Calculations on HfZr2SiC4 in #156 (biaxially strained by -0.75% in the (11-20) plane) with HSE06 yield a calculated minimum direct band gap of 1.702 eV. With PBEsol, we obtain for ordered Ga0.5Al0.5N in #160 (ε_biax = +2% in the (10-10) plane, all other strains zero) a calculated minimum direct band gap of 2.156 eV. Calculations on RbLi2YCl6 in #148 (shear strain of +1.8% between the [0001] and [1-100] directions) with HSE06 yield a calculated minimum direct band gap of 6.850 eV, a strain energy per atom of 0.144 meV atom⁻¹ and a shear stress of 0.086 GPa. Calculations on In3AlAs4 in P3m1 (-0.75% biaxial strain in the (0001) plane) with HSE06 yield a calculated minimum direct band gap of 0.836 eV, a strain energy per atom of 1.292 meV atom⁻¹ and a mean in-plane stress σ∥ (positive = tensile) of -1.032 GPa. With MS2, we obtain for Ga2S2Te in I41md (-0.75% biaxial strain in the (110) plane) a calculated minimum direct band gap of 2.562 eV. Calculations on SrZrAs2O8 in #12 (external pressure of 4 GPa) with PBEsol yield a calculated minimum direct band gap of 3.574 eV. With HSE06+D3(BJ), we obtain for Zr2SnPtSe8 in P3m1 a calculated minimum direct band gap of 1.451 eV. With r2SCAN, we obtain for ordered Al0.6Ga0.2In0.2N in #44 a calculated minimum direct band gap of 3.208 eV. As measured, SiC (cubic, F-43m) at ambient pressure has a smallest direct gap of 6.0 eV (300 K). With HSE06, we obtain for SiC in #187 (external pressure of 2 GPa) a calculated minimum direct band gap of 2.699 eV. As measured, unstrained MgSe (zinc blende, F-43m) has a band gap of 4.05 eV (300 K). Calculations on B1 MgSe (ε_biax = -3% in the (001) plane, all other strains zero) with HSE06 yield a calculated minimum direct band gap of 3.922 eV. As measured, unstrained YTaO4 (C2/c) has a band gap of 5.0 eV (transmittance). With HSE06, we obtain for YTaO4 in #30 (same cell size and shape as ScTaO4) a calculated minimum direct band gap of 5.237 eV. Experiment gives BeO (wurtzite, P63mc) a band gap of 10.59 eV. Calculations on rocksalt BeO with PBEsol+D3(BJ) yield a calculated minimum direct band gap of 8.683 eV. Calculations on RbTaF6 in #225 (+1% strain applied along the [111] axis) with SCAN yield a calculated minimum direct band gap of 7.205 eV. Calculations on MgAgAlTe3 in Cm with HSE06 yield a calculated minimum direct band gap of 1.651 eV. With AM05, we obtain for Ca2AlTaO6 in R-3 a calculated minimum direct band gap of 4.317 eV. With HISS, we obtain for B2NP in Pmn21 a calculated minimum direct band gap of 2.045 eV.